Computed values

With PBE, we obtain for a (0001) slab of rhombohedral trinickel disulfide (film thickness 9.3 Å) a vacuum work function of 5.25 eV.
With PBEsol, we obtain for a (11-20) slab of layered LCO (R-3m) (film thickness 5.6 Å) a vacuum work function of 4.37 eV. Experimentally, LiCoO2 (R-3m) has a work function of 4.36 eV (p-type).
With WC, we obtain for a (0001) slab of Co3Ga (P63/mmc) (film thickness 8.1 Å) a vacuum work function of 4.75 eV.
With PBE+D3, we obtain for a (100) slab of CaMg (Cmmm) (film thickness 3.9 Å) a vacuum work function of 2.83 eV.
With PBEsol, we obtain for a (111) slab of fluorite-type PtSn2 (film thickness 14.9 Å) a vacuum work function of 4.13 eV.
Calculations on a two-dimensional (2D) nanosheet of W2SeTe3 (Pm) (3 monolayers) with PBE+D3(BJ) (remark: doubtful) yield a vacuum work function of 4.38 eV.
With PBE, we obtain for a (110) slab of Ni2AuSn (Fm-3m) (film thickness 4.4 Å) a vacuum work function of 4.58 eV.
With PBE, we obtain for a (100) film of LaCoSi (about 8 Å thick (on the ordered crystal's own axes), with Ga for the outermost Si) a vacuum work function of 3.19 eV.
Calculations on the (001) surface of Fe3Co2 (I4/mmm) (7.0 Å film) with PBEsol yield a vacuum work function of 4.09 eV.
With PBE, we obtain for the (0001) surface of hcp Co (P63/mmc) (5.9 Å film) a vacuum work function of 3.75 eV. When it is measured, the work function is 5.1 eV (hcp, (0001) face, 300 K, photoemission).
Calculations on a (001) slab of rock-salt indium(III) phosphide (Fm-3m) (film thickness 8.2 Å) with PBE yield a vacuum work function of 4.80 eV. Experiment gives InP (zincblende, F-43m) a work function of 4.65 eV (5e+15 carriers per cm³, 300 K, n-type, photoemission).
With revPBE, we obtain for a thin film exposing the (110) face of scandium mononitride (around 10 angstroms thick, outermost scandium swapped out for tantalum) a vacuum work function of 3.52 eV.